DFT results

* TaNbO₅ (tantalum niobium oxide) in P1, P1 configuration, 67% heteroatomic pairs: DFT (PBE) (remark: doubtful: the cells may differ in a second way, such as a distortion that only some of them made, so their differences needn't come from the stated change) volume per atom 14.2 Å3/atom
* ScLaB₂Te₆ in R3̄: DFT (PBEsol) hole eff. mass (directional harmonic avg.) 0.346 m_0
* L12 FeNi₃ in Pm3̄m: DFT (PBEsol) density of states N(E) averaged over approximately EF ± 0.2 eV 0.724 states/eV per atom, near-EF spin polarization -59.13 %, maximum local spin moment 2.928 μ_B [experimental value: ordered moment 2.97 μB (for Fe, neutron diffraction)]
* Y₃Ni₁₃B₂ (yttrium nickel boride) in P6/mmm: DFT (PBE) E_form -0.43 eV/atom
* Al4AsP3 in P-43m: DFT-LDA calculated lowest direct band-gap energy E_dir 1.131 eV
* cubic PTO in Pm3̄m: LAK (remark: doubtful) electron effective mass 0.73 m_0
* HfZrTi₂O₈ (hafnium zirconium titanium oxide) in Pmm2: HSE06 hybrid DFT calculated electronic band gap 3.59 eV
* Sr₃Hf₂ZrO₉ (strontium hafnium zirconium oxide) in P4/mmm, (001) biaxial strain, ε = -3%: HSE06@PBE calculated lowest direct band-gap energy E_dir 5.648 eV
* GaPSe4 in I-4: GW (G0W0@PBE) calculated lowest direct band-gap energy E_dir 2.940 eV
* Hf₃GeO₈ in Cmmm: DFT (PBEsol) E_form -3.02 eV/atom
* FeCoNi2 in Pmm2, +0.8% biaxial strain in the (010) plane: DFT (PBEsol) longest Co bond length in the first coordination shell 2.488 Å, strain along the (010) plane normal -0.887 %
* δ′-niobium nitride: DFT (PBEsol) density of states N(E) averaged over approximately EF ± 0.2 eV 0.315 states/eV per atom, average vF 4.226 10⁵ m/s
* FeCoPtNi intermetallic in Pmm2: DFT (PBEsol) maximum local spin moment 2.749 μ_B
* BaCaSn2O6 in P4/mmm: DFT-LDA (remark: doubtful: it includes the strain energy of another functional's geometry) E_form -2.48 eV/atom
* hexagonal close-packed iridium: DFT-LDA (remark: doubtful) average vF 5.457 10⁵ m/s
* C (carbon) in Fd3̄m: WC+SOC calculated electronic band gap 4.08 eV [experimental value: band gap 5.45 eV (diamond, 298 K)]
* Ruddlesden–Popper Co₂Sr₃O₅Cl₂, under uniaxial strain of +1.5% in the [110] direction, other dimensions fixed: PBE+D3(BJ) ⟨dNN⟩ 2.252 Å, shortest center-to-vertex distance in the Co coordination polyhedron 1.834 Å, longest Co bond length in the first coordination shell 1.949 Å
* Mo in Fm-3m: DFT (PBE) (remark: doubtful: the cell is unstable against strain in DFT) elastic modulus C11 116.6 GPa, elastic modulus C12 314.3 GPa, elastic modulus C44 -5.93 GPa
* RhAl₂Ni intermetallic in P3m1: DFT (PBE) basal-plane ρλ 7.785 10⁻¹⁶ Ω m², (ρλ)_c 19.05 10⁻¹⁶ Ω m²
* Sc₂O₂Se in I4/mmm: SevenNet-0 (machine-learned potential) volume per atom 15.0 Å3/atom
* Si₅C₄Ge in P3m1, external pressure of 4 GPa: DFT-LDA density of states N(E) averaged over approximately EF ± 0.2 eV 0.194 states/eV per atom
* CsKI₂ (cesium potassium iodide) in R3̄m, external pressure of 2 GPa: DFT (PBE) arithmetic mean of the Voigt and Reuss shear moduli 6.33 GPa, E_Hill 17.10 GPa, elastic modulus C11 26.80 GPa, elastic modulus C12 11.40 GPa, elastic modulus C13 17.74 GPa
* Mo₄S₅Se₃ in Pm, Pm configuration, 55% heteroatomic pairs: r2SCAN+rVV10 (remark: doubtful: it includes the strain energy of another functional's geometry) E_form -0.93 eV/atom
* WP₂ (tungsten diphosphide) in I4/mmm: r2SCAN+rVV10 (remark: doubtful: it includes the strain energy of another functional's geometry) E_form 0.07 eV/atom